Calculations on ZrV2Nb3 in Imm2 with r2SCAN yield a formation enthalpy of 0.12 eV per atom.
Calculations on ZrMoS4 in Pmmn (uniaxially strained by +2.4% along [100]) with r²SCAN+D3(BJ) (remark: without LO-TO splitting) yield an ω_max(Γ) of 387 cm^-1.
With PBEsol, we obtain for Y2IrNi3 in R-3m (remark: doubtful) an isotropically averaged Drude plasma energy of 3.648 eV, a Drude plasma frequency for light polarized in the basal plane of 3.642 eV and a free-carrier plasma energy in the c direction of 3.661 eV.
Calculations on Zn2Cd4SeTe5 in P3m1 (+3% biaxial strain in the (0001) plane) with CHGNet 0.3.0 (machine-learned potential) yield a cell volume per atom of 33.3 Å³ per atom.
Calculations on Ge2Si in I41/amd (biaxial ε_∥ = +1%, (110) plane) with r2SCAN yield an elastic strain energy of 1.909 meV atom⁻¹ and an average in-plane stress (σ_xx + σ_yy)/2 (tensile > 0) of 1.524 GPa.
Calculations on SrMgS2 in P4/mmm with PBEsol yield a reciprocal of the direction-averaged inverse hole effective mass of 0.430 m0, a Voigt–Reuss–Hill shear modulus of 38.87 GPa, a Hill Young's modulus E_H of 96.25 GPa, a stiffness matrix element C11 of 110.6 GPa and a stiffness matrix element C12 of 48.26 GPa.
With PET-MAD-S 1.6 (machine-learned potential), we obtain for Mg2V2O7 in C2/m (-0.5% biaxial strain in the (100) plane) a cell volume per atom of 12.1 Å³ per atom. In experiments on unstrained Mg2V2O7 (P-1), the volume is 12.13 Å³/atom (diffraction).
With r2SCAN, we obtain for W2MnRu in Fm-3m (remark: doubtful) an average electron speed at the Fermi level of 2.945 10⁵ m/s.
Calculations on In2TeSSe in Cc with PBEsol yield a cell volume per atom of 34.3 Å³ per atom.
With HSE06, we obtain for K2BaSnI6 in R3 (uniaxially strained by -1.6% along [11-20]) a softest optical mode frequency at q = 0 (negative if unstable) of 28.78 cm^-1.
With LDA, we obtain for YAu in Cmcm a cell volume per atom of 22.4 Å³ per atom. Experiment gives YAu (Pm-3m) a volume of 22.54 Å³/atom (diffraction).
With HSE06, we obtain for CuHg2AlS4 in I-4 (remark: without LO-TO splitting) an ω_max(Γ) of 433 cm^-1.
With HSE06, we obtain for Sc5AlN6 in P2/m a theoretical energy gap of 1.17 eV.
Calculations on Al3BP3Sb in P3m1 (at 6 GPa) with HSE06 yield a cell volume per atom of 18.9 Å³ per atom.
With GW (G0W0@r²SCAN), we obtain for Sr2Sb2O7 in Imma a theoretical lowest direct bandgap of 4.203 eV.
Calculations on Ga5AlP2As4 in R3 with HSE06 yield a lattice parameter a of 6.851 angstrom, a unit-cell edge length c of 19.55 angstrom, a theoretical density of 4.623 g/cm^3, a mean nearest-neighbour (NN) spacing of 2.408 angstrom and a mean Ga–neighbor distance (4 nearest neighbors) of 2.430 angstrom.
Calculations on SeOF2 in Pca21 (external pressure of 2 GPa) with r²SCAN+D3(BJ) yield a softest optical mode frequency at q = 0 (negative if unstable) of 46.63 cm^-1.
Calculations on Ta2Se3 in P21/m (biaxial ε_∥ = -3%, (010) plane) with r2SCAN yield a cell volume per atom of 19.6 Å³ per atom.
Calculations on alpha-BeI2 in Ibam with r²SCAN+D3(BJ) yield a softest optical mode frequency at q = 0 (negative if unstable) of 42.35 cm^-1, an orientation-averaged phonon thermal conductivity at 300 K of 1.679 W m⁻¹ K⁻¹ and a Tr(κ_L)/3 at 300 K with zero isotopic mass variance of 1.679 W m⁻¹ K⁻¹.
Calculations on Ba2PtH4 in I4/mmm with PET-OMat-S (machine-learned potential) yield a softest optical mode frequency at q = 0 (negative if unstable) of 51.12 cm^-1.
With rMS-RPBEl, we obtain for Au2AgIn2Sn in P-4m2 (-2.25% (001) biaxial strain, out-of-plane dimension fixed) a theoretical energy gap of 0.00 eV.
Calculations on AlPS2Se2 in P1 with LDA (remark: doubtful: it includes the strain energy of another functional's geometry) yield a formation enthalpy of -0.49 eV per atom.
Calculations on hexagonal WN in P-6m2 (strained +0.75% in shear between [0001] and [1-100]) with HISS yield a theoretical energy gap of 0.00 eV.
Calculations on Ga3Al2AsSb4 in Imm2 (under uniaxial strain of +1.5% in the [010] direction, other dimensions fixed) with PET-OMat-S (machine-learned potential) yield an elastic strain energy of 1.814 meV atom⁻¹ and an axial stress under uniaxial loading (tensile positive) of 1.335 GPa.